Na2TiGeO5 (P4/nmm) by r²SCAN => a-axis length 6.643 Å, c 5.139 Å [experimental value: a = 6.658, c = 5.161 Å (diffraction)]
PaCl4, (001) film, about 8 Å thick, with I for the outermost Cl by HISS => magnetic moment per atom 0.20 μB per atom
ordered In0.5Al0.5Sb (R3m), Ge replacing Al (Ge_{Al}) (site 2 of 2), 1/8 substitution by r2SCAN+rVV10 => substitution energy E_sub 1.26 eV
Hg2GeSiP4 (I-4) by GGA-PBEsol => C33 110.0 GPa, C44 53.91 GPa, Γ-point frequency of the computational cell's topmost phonon branch 455.9 cm⁻¹, ν_VRH 0.281, polycrystalline longitudinal sound velocity 4.710 km s⁻¹, aggregate shear-wave velocity VS 2.598 km s⁻¹
ordered Cd0.75Zn0.25S0.5Se0.5 (Amm2) by WC (remark: doubtful: it includes the strain energy of another functional's geometry) => ΔHf -0.49 eV per atom
Rb2NiS2, film, in (010) orientation,, around 11 Å in thickness, indices relative to the ordered structure's axes, outermost S exchanged for O by HSE06 => ionization potential (IP) 2.94 eV
Ca2RuNiGe2 (P-4m2), Fe replacing Ru (Fe_{Ru}), 1/4 substitution by r²SCAN => substitution energy E_sub 0.66 eV
ordered In0.25Ga0.75As0.25Sb0.75 (Cm) by PET-MAD-S 1.6 (machine-learned potential) (remark: without LO-TO splitting) => highest-frequency Γ mode without LO–TO splitting 173 cm⁻¹
La2CdZnAs2O2 (P-4m2), neutral F interstitial, 32-atom cell by r²SCAN (remark: doubtful: the cell, or its vacuum, may be too small for this result) => calculated largest spacing between adjacent energy levels near the Fermi level 0.843 eV, calculated HOMO-LUMO gap 0.000 eV
Ti3MoCu2 (P4/mmm), (110) surface, d_slab = 4.4 Å by r2SCAN+SOC => density of states N(E) averaged over approximately EF ± 0.2 eV 0.947 states/eV per atom
Co2ZrSi2 (I4/mmm), Na substituting for Zr, 1 in 5 by r²SCAN => a-axis length 3.738 Å, c 9.594 Å, mean dopant-site bond length (CN = 16) 2.975 Å, change in cell volume per atom 0.941 %
SrCa3Sc2Ag8Ge6 (Fmm2) by r²SCAN => density of states N(E) averaged over approximately EF ± 0.4 eV 0.415 states/eV per atom, mixing energy relative to Ca2ScAg4Ge3 and Sr2ScAg4Ge3 in the P-4m2 structure 2.289 meV per atom